First-principles data

PET-OMat-S (machine-learned potential) gives Pd3Au3Sn2 in Amm2 a volume of 17.9 Å^3/atom. revPBE predicts that YAl4BN6 in P3m1 (at 3 GPa) has a calculated lowest direct band-gap energy E_dir of 2.825 eV. PBE gives Ba2ZnAsBi in Ima2 (ε_[100] = +1.6%, uniaxial) an a of 7.040 Å, a unit cell dimension b of 7.137 Å, a length of lattice vector c of 14.02 Å, a ρ_calc of 5.882 g/cm3, a mean nearest-neighbour (NN) spacing of 2.977 Å and a minimum first-shell distance around Bi of 2.916 Å. MACE-MPA-0 (machine-learned potential) predicts that PdCu3InBi in P-6m2 (at 8 GPa) has a volume of 16.2 Å^3/atom. GW (G0W0 from PBE) gives B1 strontium monotelluride (under biaxial strain of -1.6% in the (001) plane) a calculated bandgap energy of 2.58 eV. As measured, unstrained SrTe (Fm-3m) has a smallest direct gap of 3.6 eV (optical spectroscopy). PBEsol gives carborundum in P63/mmc a volume of 8.3 Å^3/atom. Experiment gives SiC (R3m) a volume of 10.35 Å³/atom (diffraction). rVV10 gives gold dioxide in Cmcm an a of 3.082 Å, a ρ_calc of 9.235 g/cm3, a mean nearest-neighbour (NN) spacing of 2.012 Å and a min. NN distance for Au of 2.010 Å. r2SCAN predicts that tungsten monophosphide in F-43m (remark: doubtful: it includes the strain energy of another functional's geometry) has a relative energy E_rel vs. the WC-type polymorph of 966.6 meV atom⁻¹.